Task: estimate the r²SCAN result for NiSi3P4 [I-42m].
Answer: ΔHf -0.3 eV per atom

Task: estimate the r²SCAN result for the chromium niobium oxide CrNb5O6 [P4/mmm].
Answer: average volume per atom 12 A^3/atom

Task: estimate the r²SCAN result for intermetallic Pd5Tl3(10-11) surface [P-3m1].
Answer: surface energy per unit area 0.8 J/m^2

Task: estimate the r²SCAN result for the iron nickel gold boride Fe7NiAuB8 [Pmmn].
Answer: average volume per atom 9 A^3/atom

Task: estimate the r²SCAN result for intermetallic Sr5In4 [Pnma].
Answer: average volume per atom 39 A^3/atom

Experiment gives TaPd2 (Immm) a volume of 15.36 Å³/atom (diffraction).
Task: estimate the r²SCAN result for TaPd2 [C2/m].
Answer: average volume per atom 16 A^3/atom

Task: estimate the r2SCAN+rVV10 result for the copper mercury aluminum telluride Cu2HgAl2Te5 [C222].
Answer: crystal density 5.96 g/cm3, E_compound − E_competing phases 7 meV atom⁻¹ and cohesive energy 3.24 eV per atom

Q: What does r²SCAN give for the copper oxide Cu7O4 [R-3m]?
A: The crystal density is 5.75 g/cm3, the E_compound − E_competing phases is 95 meV atom⁻¹, the cohesive energy is 3.98 eV per atom and the DOS at the Fermi level is 0.56 per eV per atom.

Task: estimate the learned potential, on a structure that it relaxed and DFT didn't result for the (001) facet of gallium vanadium oxide GaV2O4 [I41/amd] (slab: large).
Answer: hydrogen adsorption energy predicted by a machine-learning interatomic potential on a structure optimised by the potential rather than by DFT 0.35 eV

Q: What does r²SCAN give for CsSmP2S6 [P21]?
A: The crystal density is 3.30 g/cm3 and the E_compound − E_competing phases is -32 meV atom⁻¹.

Task: estimate the optB86b-vdW result for RuBr2 [P-3m1].
Answer: net magnetization 0.0 μ_B/atom

Task: estimate the r²SCAN result for LaYCuPO2 [P63mc].
Answer: shear modulus 64 GPa and elastic modulus (E) 162 GPa

Task: estimate the HSE06 result for AgAl5Te8 [P-42m].
Answer: calculated bandgap 1.6 eV

Q: What does r²SCAN give for the vanadium gold carbide V4Au2C3 [C2/m]?
A: The net magnetization is 0.0 μ_B/atom.

Q: What does r2SCAN+rVV10 give for the copper nickel germanide Cu2NiGe [Pmmn]?
A: The shear modulus is 56 GPa and the elastic modulus (E) is 152 GPa.

Task: estimate the HSE06 result for the potassium sodium arsenide K2NaAs [Cmcm].
Answer: net magnetization 0.0 μ_B/atom

Task: estimate the r²SCAN result for the zirconium nickel silicide ZrNi2Si2 [I4/mmm].
Answer: net magnetization 0.0 μ_B/atom

Q: What does r²SCAN give for Hf5CN4 [R-3m]?
A: The shear modulus is 177 GPa and the elastic modulus (E) is 437 GPa.

Q: What does r²SCAN give for Ni6GeP2 [P-62m]?
A: The crystal density is 7.96 g/cm3, the E_compound − E_competing phases is 51 meV atom⁻¹, the cohesive energy is 4.69 eV per atom and the DOS at the Fermi level is 0.56 per eV per atom.

Q: What does r²SCAN give for intermetallic Co15IrPt56 [C2/m]?
A: The net magnetization is 0.7 μ_B/atom.

When TaN (hexagonal, P-62m) is measured, the cohesive energy is 7.8 eV per atom (atomization enthalpy at 298 K, thermochemical cycle). When TaN (phase not stated) is measured, the density is 13.8 g/cm³ (given as specific gravity).
Q: What does r²SCAN give for TaN [Pm]?
A: The crystal density is 14.68 g/cm3, the E_compound − E_competing phases is 28 meV atom⁻¹, the cohesive energy is 7.70 eV per atom and the DOS at the Fermi level is 0.04 per eV per atom.

Task: estimate the r²SCAN result for rock-salt thorium monocarbide.
Answer: net magnetization 0.0 μ_B/atom

Task: estimate the r2SCAN+U result for the copper nickel molybdenum oxide Cu2Ni3Mo2O10 [R-3m].
Answer: crystal density 4.32 g/cm3 and E_compound − E_competing phases 71 meV atom⁻¹

Q: What does r²SCAN give for Sr2CaPtSbTe2 [P63/mmc]?
A: The average volume per atom is 31 A^3/atom.

Task: estimate the r²SCAN result for the gold zirconium titanium nitride Au2Zr6Ti3N8 [P63/mmc].
Answer: average volume per atom 13 A^3/atom

Task: estimate the r2SCAN+U+rVV10 result for the thallium gadolinium copper oxide TlGd2CuO4 [P-3m1].
Answer: net magnetization 0.0 μ_B/atom

Q: What does HSE06 give for BAs3O6 [P21]?
A: The ΔHf is -1.5 eV per atom.

Task: estimate the r²SCAN result for the (001) facet of molybdenum carbide Mo3C2 [Cmcm] (remark: perhaps lowered by a distortion).
Answer: surface energy per unit area 2.4 J/m^2

Q: What does r²SCAN give for barium monoxide [I41md]?
A: The average volume per atom is 20 A^3/atom.

Q: What does r²SCAN give for Pr2SiO4Te [Pbcm] (remark: 4f moments left out)?
A: The net magnetization is 0.0 μ_B/atom.

Task: estimate the r²SCAN result for Nb3Si5As(001) surface [C2] (remark: on the NbSi2 side of (001), next to Nb and Si).
Answer: Ea(H2* dissociation, r2SCAN) 0.31 eV, transition-state (TS) energy for H2 splitting at the r2SCAN level -0.23 eV and final-state energy for H2 dissociation onto adjacent sites (r2SCAN) -0.40 eV

Q: What does r2SCAN+U give for LaFe4Au3O12 [Im-3]?
A: The average volume per atom is 11 A^3/atom.